We ran r2SCAN0 on a Co-on-Au substitution in Ba$_3$Au$_2$Zn$_2$As$_4$ (space group P$\bar{3}$m1) (1/6 substitution) and found that its M$_{tot}$ per cell is 2 Bohr magnetons and its largest local spin magnetic moment μ$_{spin}$ is 1.955 Bohr magnetons. We ran rev-vdW-DF2 on Nb substituting for Hf in Hf2Ge (space group I4/mcm) (1 in 16) (remark: doubtful: it includes the strain energy of another functional's geometry) and found that its substitution energy E$_{sub}$ is 0.5 eV. We ran rev-vdW-DF2 on HfSnTe2 (space group P4mm, no. 99) and found that its K$_0$ is 40 GPa. We ran DFT (PBEsol) on a neutral Cl vacancy in LuH2O2Cl (space group P21/m) (24-atom cell) and found that its M$_{tot}$ per cell is 0.991 Bohr magnetons and its largest local spin magnetic moment μ$_{spin}$ is 0.048 Bohr magnetons. When the (100) surface of YCoSn (space group Pnma) (7.2 Å film) is calculated with HISS+SOC, the theoretical bandgap is 0.0 eV. When ordered AlP$_{0.8}$Sb$_{0.2}$ (space group I$\bar{4}$) is calculated with DFT (PBEsol), the K$_0$ is 79 GPa. When Ta$_8$PdPt (space group P$\bar{1}$) is calculated with rVV10 (remark: doubtful: it includes the strain energy of another functional's geometry), the E$_f$ is -0.2 eV per atom. When a (010) slab of PdIn$_2$ (space group Fddd) (9.8 Å thick layer) is calculated with HSE06 hybrid DFT, the density of electronic states g(E) within roughly 0.2 eV on either side of the Fermi level is 0.303 states/eV per atom. We ran DFT (PBEsol) on neutral H at an interstitial site in YPd$_7$Si$_2$ (space group I4/mmm) (supercell size: 30 atoms, reference: pure elements) and found that its E$_f$ is -0.1 eV. When a (10$\bar{1}$1) slab of hexagonal YSi$_2$ (7.8 Å thick layer) is calculated with MS-PBEl (remark: doubtful), the density of electronic states g(E) within roughly 0.2 eV on either side of the Fermi level is 0.318 states/eV per atom. We ran DFT-LDA on the (110) surface of MgZrPd2 (space group P4/mmm) (9.1 Å film) (remark: doubtful: it includes the strain energy of another functional's geometry) and found that its surface energy σ is 1.4 J/m2. We ran GAM on the (11-20) surface of Y3N2 (space group R-3m) (6.9 Å film) (remark: doubtful: it includes the strain energy of another functional's geometry) and found that its surface energy σ is 1.3 J/m2. When a (10-11) film of HfB2 (about 15 Å thick, with Zr for the outermost Hf) is calculated with HSE12s, the density of electronic states g(E) within roughly 0.2 eV on either side of the Fermi level is 0.145 states/eV per atom. We ran PBEsol+D3(BJ) on the (11-20) surface of In4P3As (space group P3m1) (8.4 Å film) and found that its theoretical bandgap is 1.4 eV. When a (110) slab of Ca$_2$V$_2$O$_7$ (space group C2/m) (16.7 Å thick layer) is calculated with HISS, the theoretical direct band gap is 5.637 eV. Measurements on bulk Ca2V2O7 (P-1) find a band gap of 2.67 eV (powder, UV-visible absorption edge). We ran PET-OMat-S (machine-learned potential) on IrGe (space group Pnma) and found that its volume per atom is 16 A^3/atom. Experiment gives IrGe (Pnma) a volume of 15.37 Å³/atom (diffraction). We ran Stillinger-Weber (force field) on ordered Cd$_{0.5}$Zn$_{0.5}$Te$_{0.75}$S$_{0.25}$ (space group Cm) and found that its isotropic shear modulus μ (Hill approximation) is 23.78 GPa, its polycrystalline Young's modulus (Hill) is 62.41 GPa, its Γ-point frequency of the computational cell's topmost phonon branch is 393.5 cm^-1, its E$_{mix}$ (ref. CdZnTe$_2$ and CdZnS$_2$, both P3m1) is 32.71 meV atom⁻¹, its ν$_H$ is 0.312 and its longitudinal wave velocity of the polycrystalline aggregate is 3.947 km s⁻¹. We ran DFT-LDA on Re substituting for Mn in ScMnGe (space group P4/nmm) (1 in 8) and found that its density of electronic states g(E) within roughly 0.4 eV on either side of the Fermi level is 0.874 states/eV per atom, its spin polarization ratio near the Fermi energy is -5.50 %, its M$_{tot}$ per cell is 13.41 Bohr magnetons and its largest local spin magnetic moment μ$_{spin}$ is 2.029 Bohr magnetons. When a (10$\bar{1}$0) slab of Nb$_2$Co$_3$Al (space group P6$_3$/mmc) (4.2 Å thick layer) is calculated with MACE-MPA-0 (machine-learned potential), the surface energy σ is 2.5 J/m2. We ran HSE06 hybrid DFT on Ti$_2$VGe$_6$ (space group C222) (remark: doubtful: it includes the strain energy of another functional's geometry) and found that its E$_f$ is -0.3 eV per atom. When a S-on-O substitution (site 3 of 3) in Y$_2$V$_2$O$_7$ (space group C2/m) (1/21 substitution) is calculated with r2SCAN meta-GGA (remark: doubtful: the cells may differ in a second way, such as a distortion that only some of them made, so their differences needn't come from the stated change), the substitution energy E$_{sub}$ is 3.1 eV. When SnWMoSe5S (space group Cm) is calculated with PET-OMat-S (machine-learned potential) (remark: doubtful: it includes the strain energy of another functional's geometry), the E$_f$ is -0.4 eV per atom. We ran MACE-MPA-0 (machine-learned potential) on TiTaFeCo (space group F$\bar{4}$3m) and found that its K$_0$ is 182 GPa. When a neutral F vacancy defect in Rb$_2$CaNiF$_6$ (space group Fm$\bar{3}$m) (cell size N$_{atoms}$ = 30) is calculated with PBE0, the theoretical maximum gap around the Fermi energy is 3.027 eV, the theoretical energy separation between the highest filled and lowest empty states is 3.027 eV, the M$_{tot}$ per cell is 5 Bohr magnetons and the largest local spin magnetic moment μ$_{spin}$ is 1.803 Bohr magnetons. We ran DFT-LDA on an atomically thin sheet of TiVSnS$_6$ (space group R3) (thickness of 2 layers) and found that its density of electronic states g(E) within roughly 0.2 eV on either side of the Fermi level is 0.319 states/eV per atom. When a sheet of In2Po5 is calculated with r2SCAN meta-GGA, the EA is 3.6 eV. We ran HSE06 hybrid DFT on a (110) slab of CoPt$_2$Pd$_2$ (space group I4/mmm) (7.6 Å thick layer) and found that its magnetization M is 0.7 Bohr magnetons per atom. When the (10-10) surface of HfTaN2 (space group P-3m1) (7.7 Å film) is calculated with r2SCAN meta-GGA, the mean NN distance is 2.172 Å, the film thickness (nucleus to nucleus) is 6.364 Å and the minimum atomic pair distance r$_{min}$ is 2.115 Å. We ran SevenNet-l3i5 (machine-learned potential) on ordered HfTa$_{0.5}$Nb$_{0.5}$Ge (space group Immm) and found that its wavenumber of the lowest-lying optical phonon at the Brillouin zone centre (negative if imaginary) is 81.59 cm^-1. We ran r2SCAN-L on a neutral H vacancy (site 3 of 3) in NaH3O2 (space group Pbca) (48-atom cell) (remark: doubtful: differences from other cells or methods may come from unequal k-meshes, smearings or other settings) and found that its largest local spin magnetic moment μ$_{spin}$ is 0.468 Bohr magnetons. We ran r2SCAN meta-GGA on Ir substituting for Ta (site 1 of 2) in BiTaO4 (space group P-1) (1 in 4) (remark: doubtful) and found that its largest local spin magnetic moment μ$_{spin}$ is 0.815 Bohr magnetons. When a (100) slab of LaMnTiGe$_2$ (space group I$\bar{4}$m2) (8.1 Å thick layer) is calculated with BEEF-vdW (remark: doubtful: it includes the strain energy of another functional's geometry), the surface energy σ is 1.6 J/m2.